Co2 O5 V1 in P-1, No. 2
functional: DFT (PBE)
max. atomic moment: 0.35 μ_B
saturation magnetisation μ_0M_s: 0.16 T
modulus of the electron spin polarization P(E_F): 88 %
energy of the lowest non-ferromagnetic order relative to the ferromagnetic state: 3 meV per magnetic atom

Li4IrO4 in I4/m
functional: DFT (r2SCAN)
magnetization M: 0.00 μ_B/atom

Ba1 F5 Ti1 in Imma, No. 74
functional: DFT (PBEsol)
bandwidth W of the frontier d manifold: 0.76 eV
t_max (frontier d bands): 0.184 eV
spread in frontier d-orbital energies ε_d: 0.16 eV

Br1 Fe1 I1 in Cm, No. 8
functional: r2SCAN+U
mean atomic volume: 30.7 A^3/atom

Cu1 In3 Ni2 Th3 in P-62m, No. 189
functional: DFT (r2SCAN)
mean atomic volume: 21.8 A^3/atom

Ba1 Li1 Sb1 in P63/mmc, No. 194
functional: r2SCANh
calculated band gap: 1.50 eV

H4 Li2 Pt1 in P4/mmm, No. 123
functional: DFT (r2SCAN)
magnetization M: 0.00 μ_B/atom

Bi2 Co1 Mn1 O6 in R3, No. 146
functional: hybrid DFT (HSE06)
calculated band gap: 2.10 eV

BAsO3 in R3
functional: DFT (r2SCAN)
mean atomic volume: 32.0 A^3/atom

Te3 Y2 in P-3m1, No. 164
functional: DFT (PBE)
calculated band gap: 1.15 eV

Br5 Cs1 Yb2 in I4/mcm, No. 140, gap: own, wavelength: 589, thickness: 500
functional: r2SCAN+rVV10 with independent particles and r2SCAN+rVV10's gap
IPA optical dielectric constant: 4.21

LiVO3 in Cmce
functional: r2SCAN+rVV10
magnetization M: 0.00 μ_B/atom

K2 Lu2 Mn1 O5 in P3m1, No. 156
functional: DFT (r2SCAN)
E_f: -2.79 eV atom⁻¹

Cs2LiTlF6 in Fm-3m
functional: hybrid DFT (HSE06)
magnetization M: 0.00 μ_B/atom

Cl3 Co1 Cs1 in P63/mmc, No. 194
functional: hybrid DFT (HSE06)
calculated band gap: 4.29 eV

Sc3Ni2ZnAl3 in P-6
functional: DFT (r2SCAN)
mass density: 4.52 g/cm3
formation energy with respect to competing phases: -18 meV per atom
cohesive energy: 4.36 eV atom⁻¹
electronic density of states at the Fermi level N(E_F): 0.48 per eV per atom

Li2CaI4 in I-4
functional: r2SCAN+rVV10
mean atomic volume: 38.7 A^3/atom

Cs5Na4Ce3F18 in Cm
functional: r2SCAN+U
E_f: -3.53 eV atom⁻¹

P2 Ra2 Sr1 in P-3m1, No. 164
functional: HSEsol
calculated min. direct gap: 1.09 eV
mass density: 5.68 g/cm3
formation energy with respect to competing phases: 73 meV per atom

PbBr2 in P42/mnm
functional: r2SCAN+rVV10
calculated min. direct gap: 3.04 eV
observed: PbBr2 (Pnma): optical gap = 3.97 eV (8 K, polarized reflectance)

Li2 O4 Si1 Zn1 in I-42m, No. 121
functional: DFT (r2SCAN)
compression modulus: 109 GPa

Mn1 N2 W1 in Pbcm, No. 57
functional: DFT (r2SCAN)
mass density: 10.91 g/cm3
cohesive energy: 5.82 eV atom⁻¹

LiCu2O3 in Immm
functional: DFT (r2SCAN)
mean atomic volume: 8.7 A^3/atom

Pt5 Sn1 Th1 in R-3m, No. 166
functional: DFT (r2SCAN)
mean atomic volume: 18.6 A^3/atom